First-principles data

crystal  space group  case  method  remark  result  experimental value
Pb3Sn2S2Se3  R3m  -  MACE-MPA-0 (machine-learned potential)  -  compression modulus 33 GPa  -
Pd3Au3Sn2  Pmm2  at 4 GPa  r2SCAN  -  calculated band gap Eg 0.0 eV  -
CuAu-ordered InGaSb2  P-4m2  -  PBEsol  -  average volume per atom 32 Å³ per atom  -
TiHfCN  Pm  +0.8% uniaxial strain along [001]  r2SCAN  -  average DOS within approximately ±0.4 eV of the Fermi level 0.290 states/eV per atom; strain-induced change in total energy 0.929 meV per atom; σ (uniaxial, tension positive) 3.669 GPa  -
zinc-blende SiGe  F-43m  -  PBE  -  average volume per atom 22 Å³ per atom  -
ScTaGa2As2  F222  +1.5% biaxial strain in the (100) plane  rSCAN  -  average DOS within approximately ±0.2 eV of the Fermi level 0.383 states/eV per atom  -
TaNb2P3  P-6m2  -  PBE  -  average DOS within approximately ±0.2 eV of the Fermi level 0.203 states/eV per atom  -
CSi9  Cm  -  PBE  -  formation enthalpy 0.1 eV per atom  -
MgZnGe2O4  Pm  Pm order with 58% unlike pairs  MACE-MPA-0 (machine-learned potential)  -  average volume per atom 15 Å³ per atom  -
In2BSb3  Imm2  +1.2% uniaxial strain along [001]  r2SCAN  -  average DOS within approximately ±0.2 eV of the Fermi level 0.045 states/eV per atom; strain-induced change in total energy 0.822 meV per atom; σ (uniaxial, tension positive) 0.804 GPa  -
Y6ScGaN8  C2/m  +1% uniaxial strain along [001], other dimensions held  PBE  -  mean nearest-neighbour (NN) spacing 2.362 Å; shortest bond length from Y to its first coordination sphere 2.374 Å; longest Y bond length in the first coordination shell 2.485 Å  -
Bi2Se  P-3m1  -  PBE+D3(BJ)  -  average volume per atom 30 Å³ per atom  -
MoPtSi  F-43m  -  PBE  -  compression modulus 189 GPa  -
TiSi  P4/nmm  -  LDA  doubtful  average Fermi velocity 2.642 10⁵ m/s  -
AuAlF4  Cmmm  on the lattice of AgAlF4  PBEsol  without LO-TO splitting  highest phonon wavenumber at q = 0 (without LO–TO splitting) 709 cm^-1  -
Sn4CdS5  I-4m2  -  vdW-DF-C09  doubtful: it relaxed to a cell whose proportions differ from the given one's by over 8%; without LO-TO splitting  highest phonon wavenumber at q = 0 (without LO–TO splitting) 291 cm^-1  -
In5NP2As2  R3m  -  PBEsol  -  formation enthalpy 0.0 eV per atom  -
Ge8S3Se5  C2/m  at 1 GPa  r2SCAN  -  longest Ge bond length in the first coordination shell 2.792 Å; change in cell volume -1.546 %  -
BaCrSb2  I4/mmm  -  PET-OMat-S (machine-learned potential)  not the ground state  Voigt–Reuss–Hill shear modulus 18.64 GPa; Hill-averaged Young's modulus 47.42 GPa; c11 65.29 GPa; c12 20.44 GPa; c13 26.39 GPa; c33 40.77 GPa  -
Sc2In2GaN5  R3m  +0.75% biaxial strain in the (0001) plane  LDA  -  strain component in the direction normal to (0001) -0.416 %  -
Ga3AlN2P2  Cm  -2.4% uniaxial strain along [010]  PBEsol  -  average volume per atom 15 Å³ per atom  -
Ga3Al2N5  R3m  +1.5% biaxial strain in the (0001) plane  r2SCAN  -  mh* (harmonic average over directions) 0.577 m₀; strain-induced change in total energy 7.236 meV per atom; average in-plane stress (tensile positive) 6.983 GPa  -
WMo3Se8  Pmm2  -1.5% biaxial strain in the (010) plane  optB88-vdW  -  average volume per atom 21 Å³ per atom  -
WTaS3Se  P3m1  -  r2SCAN+rVV10  doubtful: it includes the strain energy of another functional's geometry  formation enthalpy -1.0 eV per atom  -
NiTe  R-3m  -  PBE+D3(BJ)  -  formation enthalpy -0.2 eV per atom  NiTe (P63/mmc): formation enthalpy = -38 kJ/mol (298 K)
KFeHf2O6  Amm2  -  MACE-MPA-0 (machine-learned potential)  not the ground state  average volume per atom 14 Å³ per atom  -
2H-SiC  -  -  MS2  -  calculated Eg^dir 4.392 eV  SiC (3C, F-43m): smallest direct gap = 6.0 eV (298 K)
WP  P-6m2  -  r2SCAN  -  compression modulus 254 GPa  -
L12 Pt3Sn  Pm-3m  -  r2SCAN  -  average volume per atom 16 Å³ per atom  volume = 16.00 Å³/atom (diffraction)
GaAlP2  P3m1  -  PBEsol  -  min. optical phonon freq. at Γ (imag. as negative) 85.67 cm^-1  -
VSnS4  Cmmm  -  PBEsol  -  average DOS within approximately ±0.2 eV of the Fermi level 0.405 states/eV per atom; spin polarization near EF 65.65 %; maximum local spin moment 1.079 Bohr magnetons  -
CuZn2O3  R3  at 5 GPa  PBEsol  -  total magnetic moment per atom 0.1 μB/atom  -